Calculated properties

USeS in P-62m / r2SCAN / mean atomic volume 22.1 Å3/atom
SrCaGe in #62 / r2SCAN / mean atomic volume 34.0 Å3/atom; vs observed: volume 30.77 Å³/atom (diffraction)
KCu4Se3 in P4/mmm / r2SCAN / mean atomic volume 19.4 Å3/atom
LiNi2O2F in #129 / r²SCAN+U / mean atomic volume 8.9 Å3/atom
Cs2AgMnCl6 in #123 / r²SCAN+U+rVV10 / mean atomic volume 26.4 Å3/atom
BaSrSbCl in Pnma / r2SCAN / mean atomic volume 36.4 Å3/atom
Ba3PtCd5 in C2 / r2SCAN / mean atomic volume 30.8 Å3/atom
Zr2Ti2Cu3 in #191 / PBEsol / mean atomic volume 15.4 Å3/atom
BaRh3P3 in #69 / r²SCAN+rVV10 / mean atomic volume 20.9 Å3/atom
CoFeO(AsO4) in #15 / r2SCAN / mean atomic volume 11.8 Å3/atom
LiAgSe in #1 / r2SCAN / mean atomic volume 19.8 Å3/atom
TiFeCo2Al2 in I4/mmm / r2SCAN / mean atomic volume 11.8 Å3/atom